Calculated properties

| Crystal | Symmetry | Case | experiment | Theory | Remark | Result |
|---|---|---|---|---|---|---|
| La2CdPtO6 | R-3 | +2.4% uniaxial strain along [1-100], other dimensions held | - | GGA-PBEsol | - | computed E_g^dir 1.720 eV |
| MgCdHg2Se4 | R3m, #160 | R3m-ordered, unlike-pair fraction 30% | - | GGA-PBEsol | - | E_form -0.53 eV per atom |
| Pd2Ni12CuAg | Cmmm, #65 | - | - | SevenNet-0 (machine-learned potential) | - | polycrystalline shear modulus in the Voigt-Reuss-Hill approximation 51.41 GPa; isotropic Young's modulus in the Voigt–Reuss–Hill (VRH) scheme 141.0 GPa; Poisson's ratio (Voigt–Reuss–Hill average) 0.371; isotropic aggregate V_P 5.153 km s⁻¹; v_t (polycrystal) 2.332 km s⁻¹; θ_D from elastic constants 342.4 K |
| TaVPd | P4mm, #99 | external pressure of 3 GPa | - | r2SCAN+rVV10 | - | computed band gap 0.00 eV |
| SbOCl (antimony oxychloride) | P4/nmm, #129 | at the lattice parameters of SbOBr | - | HSE06+D3 | - | average nearest-neighbor distance 2.494 angstrom; ⟨d_NN⟩ (Cl site, 8-fold coordination) 3.094 angstrom |
| PbS2 (lead(IV) sulfide) | P63mc, #186 | - | - | HSE | - | computed band gap 0.74 eV |
| C2H6Hg2O6S2 | C2/c, #15 | external pressure of 6 GPa | - | r2SCAN+D3(BJ) | doubtful | m_e* 0.71 m_0 |
| AsAl3N2P2 | P3m1 | - | - | LDA | - | density of states N(E) averaged over approximately E_F ± 0.2 eV 0.286 states/eV per atom |
| TiSi3NbC5 | P3m1 | -0.5% uniaxial strain along [0001] | - | r²SCAN | - | mean ε_trans 0.115 % |
| NiWSb2 | P63/mmc, #194 | - | - | HSE12s | - | volume 18.2 Å3/atom |
| HfZn7 | Fm-3m | - | - | r²SCAN | - | computed band gap 0.00 eV |
| Al3NbMo4 | P4/mmm, #123 | (100)-plane biaxial strain: -1.5% | - | r²SCAN | - | unit-cell parameter c 5.669 angstrom; D_calc 7.522 g/cc; average nearest-neighbor distance 2.607 angstrom; min. Al–1NN distance 2.623 angstrom; maximum first-shell bond length around aluminum 2.838 angstrom; perpendicular strain ε_⊥ along the (100) normal 0.761 % |
| stannite BeCu2SnSe4 | - | at the lattice parameters of BeCu2GeSe4 | - | r²SCAN | - | average nearest-neighbor distance 2.294 angstrom; ⟨d_NN⟩ (Sn site, 4-fold coordination) 2.551 angstrom |
| double perovskite BYNO | - | uniaxial strain ε = +1% along [111] | unstrained Ba2YNbO6 (Fm-3m): highest zone-centre phonon 806 cm⁻¹ (powder, Raman) | GGA-PBEsol | without LO-TO splitting | highest phonon wavenumber at q = 0 (without LO–TO splitting) 801 cm⁻¹ |
| C10H12N2O8S2 | P-1, #2 | (001)-plane biaxial strain: +1% | - | rVV10 | - | strain energy per atom 0.111 meV atom⁻¹; mean in-plane stress σ_∥ (positive = tensile) 0.172 GPa |
| LaLu2TaO7 | Cmcm, #63 | (001)-plane biaxial strain: +1.5% | - | r²SCAN | - | lowest photon energy hν with α ≥ 10 μm⁻¹ 4.707 eV; reflectance at 589 nm 13.51 %; index of refraction at 589 nm 2.162; optical extinction coefficient at a wavelength of 589 nm 0.000; index of refraction at 193 nm 2.370; optical extinction coefficient at a wavelength of 193 nm 0.930 |
| CoAg7 | I4/mmm, #139 | - | - | MACE-MPA-0 (machine-learned potential) | - | B_0 90 GPa |
| TiAg | Fd-3m | - | - | r²SCAN | doubtful | largest atomic spin magnetic moment 1.525 μB |
| MoAl8 | I4/mmm, #139 | - | - | MS0 | - | density of states N(E) averaged over approximately E_F ± 0.2 eV 0.492 states/eV per atom |
| Mg3WO6 | R3 | - | - | r²SCAN | - | volume 10.5 Å3/atom |
| PdPt3Si4 | Cc, #9 | - | - | rMS-RPBEl | doubtful: it includes the strain energy of another functional's geometry | relative energy E_rel (reference: Pm ordering) -1.025 meV atom⁻¹ |
| wurtzite HgSe | P63mc | - | HgSe (F-43m): shear modulus 14.8 GPa (isotropic average of measured elastic constants) | AM05 | - | polycrystalline shear modulus in the Voigt-Reuss-Hill approximation 11.46 GPa; isotropic Young's modulus in the Voigt–Reuss–Hill (VRH) scheme 32.01 GPa; elastic stiffness c11 69.29 GPa; elastic stiffness c12 48.76 GPa; elastic stiffness c13 38.15 GPa; elastic stiffness c33 75.61 GPa |
| MgZn3Se2Te2 | P3m1, #156 | - | - | rSCAN | - | computed band gap 1.23 eV |
| MnFe4Co2Pd | I4/mmm, #139 | - | - | MACE-MPA-0 (machine-learned potential) | - | E_form 0.09 eV per atom |
| CrRh6Au | P4/mmm, #123 | - | - | GGA-PBEsol | - | volume 13.6 Å3/atom |
| Sr2AgAuO4 | C2/m, #12 | - | - | GGA-PBEsol | - | volume 15.3 Å3/atom |
| SrIrPdO6 | P312 | - | - | PET-OMat-S (machine-learned potential) | - | volume 14.4 Å3/atom |
| Fe2Pd3Pt2Ni | Amm2 | - | - | PET-OMat-S (machine-learned potential) | - | volume 14.1 Å3/atom |
| PdNi2 | P-3m1, #164 | - | - | rMS-RPBEl | - | density of states N(E) averaged over approximately E_F ± 0.2 eV 1.203 states/eV per atom; average Fermi velocity 3.118 10⁵ m/s; degree of spin polarisation around E_F -71.41 %; largest atomic spin magnetic moment 0.830 μB |
| Ni2Ge (dinickel germanide) | P-62m, #189 | +2% equibiaxial strain in (0001), other strain components zero | - | r²SCAN | - | average nearest-neighbor distance 2.403 angstrom; min. Ge–1NN distance 2.362 angstrom; maximum first-shell bond length around germanium 2.535 angstrom |
| SnGe2SiO8 | Cmmm, #65 | uniaxial strain ε = +0.8% along [010] | - | GGA-PBEsol | - | m_e* 0.25 m_0 |
| Sc3Ti3Rh4In6 | Amm2 | - | - | r²SCAN | - | density of states N(E) averaged over approximately E_F ± 0.4 eV 0.583 states/eV per atom |